Computed values

Q: What does SevenNet-0 (machine-learned potential) give for monoclinic Nb<sub>2</sub>SrSe<sub>6</sub> in C2/m?
A: The formation energy is -0.9 eV per atom.

Q: What does PBEsol+DMFT give for tetragonal Pt<sub>4</sub>Ru in I4/m?
A: The theoretical band gap is 0.0 eV.

Q: What does r²SCAN give for rhombohedral AgNaF<sub>6</sub> in R-3 (+1% uniaxial strain along [1-100])?
A: The energy relative to the unstrained cell is 0.056 meV/atom and the uniaxial stress, positive in tension is 0.137 GPa.

Task: estimate the HSE06 result for monoclinic Ba<sub>6</sub>S<sub>5</sub>Te in C2/m (+6.75% shear strain between [001] and [010]).
Answer: theoretical band gap 2.7 eV

Task: estimate the HSE06 result for tetragonal ordered In<sub>0.2</sub>Ga<sub>0.4</sub>Al<sub>0.4</sub>P in I-4m2.
Answer: theoretical smallest direct gap 2.081 eV

Task: estimate the r²SCAN result for trigonal TiSi<sub>2</sub>C<sub>3</sub> in P3m1 (at 5 GPa) (remark: without LO-TO splitting).
Answer: highest zone-center phonon frequency 916 cm⁻¹

Measurements on Se (P3121) find a thermal conductivity of 0.0137 W/(cm K) (in the basal plane, 273.2 K) and a thermal conductivity of 4.52 W/(m K) (along c, 300 K, compiled reference value).
Q: What does rVV10 give for rhombohedral selenium (Se) in R-3 (remark: doubtful)?
A: The lattice thermal conductivity across the c axis at 300 K is 1.595 W/(m K) and the lattice thermal conductivity along the c axis at 300 K is 0.587 W/(m K).

Task: estimate the r²SCAN result for tetragonal SnCuTi<sub>2</sub> in P4/mmm.
Answer: formation energy -0.3 eV per atom